[r2SCAN and r2SCAN+rVV10] Sr3CaS4 (Cmmm): static εr = 10.6
[r2SCAN] Hf3Ge2 (hafnium germanide) (#127): room-temperature resistivity = 45.0 μΩ cm [measured: resistivity 110 μΩ cm (polycrystal, 293 K, four-probe)]